DFT results

Task: estimate the HSE06 result for Ag2 In1 Sb1 Se4 (space group F222).
Answer: calculated band gap 0.0 eV

Task: estimate the HSE06+D3(BJ) result for S7 Sn4 Te1 (space group P3m1) (ε_biax = -1.5% in the (0001) plane).
Answer: calculated band gap 1.4 eV

Q: What does HSE06 give for chalcopyrite CuGaS2?
A: The calculated band gap is 2.2 eV.
In experiments on CuGaS2 (I-42d), the band gap is 2.43 eV (chalcopyrite).

Task: estimate the PBEsol result for Mn2 N1 (space group P6_3/mmc).
Answer: calculated band gap 0.0 eV

Task: estimate the PBEsol result for N2 Ta1 Zr1 (space group Pmma).
Answer: calculated band gap 0.0 eV

Q: What does PBEsol give for Ni3AgCuIn3 (space group Pmm2) (on the lattice of Ni3AgCuAl3)?
A: The calculated band gap is 0.0 eV.

Q: What does r²SCAN give for F6 Mg1 V1 (space group C2/m)?
A: The calculated band gap is 0.7 eV.

Q: What does MS2 give for HfZrMo6N8 (space group Fmmm)?
A: The calculated band gap is 0.0 eV.

Q: What does HSE06+D3(BJ) give for C12H11Cl3CoN6 (space group P-1) (1 GPa)?
A: The calculated band gap is 3.7 eV.

Task: estimate the HSE06 result for Lu2 Nb1 O7 Sc1 (space group Cmcm).
Answer: calculated band gap 4.3 eV

Task: estimate the mBEEF result for Ge2 La1 Mn1 Pt1 (space group I-4m2).
Answer: calculated band gap 0.0 eV

Task: estimate the HISS result for C5 Ta1 V4 (space group I4/m).
Answer: calculated band gap 0.0 eV